Simulation summary

Calculations on Sn(Bi) (site 3 of 3) in Bi3AlO6 (space group #146) (1 of 9 replaced) with PET-OMat-S (machine-learned potential) yield a substitution energy of -0.15 eV.
With SevenNet-0 (machine-learned potential), we obtain for Bi4O4IBr3 (space group #6) a volume of 24.1 Å³/atom.
With r2SCAN meta-GGA, we obtain for a neutral O interstitial in SnSi2Ge3 (space group P3m1) (24-atom cell) a density of states within about 0.4 eV of the Fermi level of 0.048 states/eV per atom.
With DFT-LDA, we obtain for the (100) surface of PtPdGeSi (space group Pmn21) (7.1 Å film) a work function of 4.95 eV.
Calculations on B2 MgAg with EAM (force field) yield a volume of 19.7 Å³/atom. When MgAg (Pm-3m) is measured, the volume is 18.16 Å³/atom (diffraction).
Calculations on a (0001)-oriented surface of beta-Si3N4 (film 4.4 angstroms in thickness) with DFT (PBEsol) yield a computed band gap of 1.26 eV. In the lab, bulk Si3N4 (Fd-3m) shows a band gap of 4.85 eV (powder, soft X-ray emission and absorption).
With PBE0@PBE, we obtain for GeSiN2O (space group #1) a computed widest gap near the Fermi level of 6.245 eV and a computed gap between filled and empty levels of 6.245 eV.
Calculations on a sheet of BiSb3Te6 (space group Cm) (1 layer) with PBE+D3(BJ) yield a cleavage energy of 0.46 J/m2.
With DFT (PBE), we obtain for Sn(Ta) in Ta2O5 (space group #12) (12.5% Sn-doped) a net spin moment of the cell of 1 μB and a largest spin moment on one atom of 0.430 μB.
With WC, we obtain for HfNb5N6 (space group #187) a formation energy of -1.40 eV/atom.
With PET-MAD-S 1.6+D3(BJ) (machine-learned potential), we obtain for As(Se) (site 7 of 7) in ordered MoS0.25Se1.75 (space group #156) (1 of 21 replaced) a substitution energy of 1.03 eV.
Calculations on Sn(Bi) (6-fold site) in laitakarite (Bi4Se3) (1 of 16 replaced) with PBE+D3(BJ) yield a computed gap between filled and empty levels of 0.000 eV.
With PBE+D3(BJ), we obtain for a 2D sheet of Janus SnSSe (2 layers thick) (remark: doubtful) an ionization energy of 5.85 eV.
With DFT (PBE), we obtain for a (010)-oriented surface of PtPdSi2 (space group #11) (film 7.2 angstroms in thickness) a surface energy of 1.38 J/m2.
Calculations on a (110)-oriented surface of Si (H-capped slab of thickness 5.8 Å) with vdW-DF-cx yield an electron affinity of 3.43 eV.
Calculations on a neutral O interstitial in rock-salt PbSe (space group Fm-3m) (32-atom cell) with DFT (PBEsol) yield a computed gap between filled and empty levels of 0.182 eV.
With DFT (PBEsol), we obtain for GeSi3C3Sn (space group #160) a formation energy of 0.30 eV/atom.
Calculations on SnSb2Se2Te2 (space group R3m) with r2SCAN+rVV10 (remark: doubtful: it includes the strain energy of another functional's geometry) yield a formation energy of -0.23 eV/atom.
Calculations on the (11-20) surface of Sn4GeSeTe4 (space group R3m) (6.6 Å film) with DFT-LDA yield an electron affinity of 4.45 eV.
With r2SCAN meta-GGA, we obtain for Si(C) (site 2 of 2) in TiMoCN (space group #156) (1 of 8 replaced) a lattice constant a of 2.956 Å, a lattice constant c of 11.20 Å, a mean distance from the doped site to its 6 nearest neighbours of 2.386 Å and a change in volume per atom of 3.604 %.
Calculations on Ga substituting for Co in CoNiAl2 (space group P4/mmm) (1 in 8) with DFT (PBEsol) yield a substitution energy of 1.77 eV.
With DFT (PBE), we obtain for Sc2GaAl3N6 (space group #12) a hole mass (harmonic mean over directions) of 0.503 m_e, a shear modulus (Hill average) of 150.7 GPa, a Young's modulus (Hill average) of 368.0 GPa, a highest zone-centre vibration of the computed cell of 681.5 cm⁻¹ and an energy of mixing from ScAlN2 and GaAlN2 in the R-3m structure of 3.181 meV/atom.
With SevenNet-0 (machine-learned potential), we obtain for a neutral O interstitial in LaZnPO (space group Pmmn) (under +0.5% of biaxial strain in the (100) plane (on the ordered crystal's own axes), 32-atom cell, from the pure elements) a formation energy of -1.55 eV.
Calculations on a 2D sheet of ordered Bi2S0.5Se2.5 (space group #12) (2 layers thick) with HSE06@PBE yield an ionization energy of 5.79 eV.
With DFT (PBE), we obtain for NaLiTaNbO6 (space group R3) a hole mass (harmonic mean over directions) of 2.916 m_e and an energy of mixing from Li2TaNbO6 and Na2TaNbO6 in the R3 structure of 16.59 meV/atom.
Calculations on Sn substituting for Si (next to 1 Co and 3 Ni) in CoNi3Si8 (space group Pmmm) (1 in 16) with r2SCAN meta-GGA (remark: doubtful: it includes the strain energy of another functional's geometry) yield a substitution energy of 1.58 eV.
With PET-OMAD-S (machine-learned potential), we obtain for neutral V(Mo) (site 1 of 4) in ordered MoSe0.25Te1.75 (space group #6) (24-atom supercell, elemental reference states) (remark: doubtful: it includes the strain energy of another functional's geometry) a formation energy of 2.80 eV.
With DFT (PBE), we obtain for neutral V(Li) in LiAgO (space group #111) (supercell size: 24 atoms) a mean outward shift of the defect site's first shell of neighbours of 0.736 Å and a largest shift of a host atom of 1.193 Å.
With r2SCAN meta-GGA, we obtain for a (001)-oriented surface of Cu2NiSn (space group #63) (film 6.5 angstroms in thickness) a work function of 4.59 eV.
With DFT (PBEsol), we obtain for a (110)-oriented surface of B2 FeAl (film 6.2 angstroms in thickness) a work function of 4.83 eV.
With MACE-MPA-0 (machine-learned potential), we obtain for KH2OBrCl2 (space group Pc) (remark: doubtful) a volume of 27.3 Å³/atom.
Calculations on brucite H2MgO2 (space group P-3m1) with PBE+D3(BJ) yield a lattice constant a of 3.159 Å, a lattice constant c of 4.609 Å, a density of 2.431 g/cm³, a mean distance to the nearest neighbour of 1.195 Å and a mean distance from Mg to its 6 nearest neighbours of 2.100 Å. Experiment gives H2MgO2 (P-3m1) a = 3.147, c = 4.769 Å (brucite) and a density of 2.4 g/cm³ (293 K).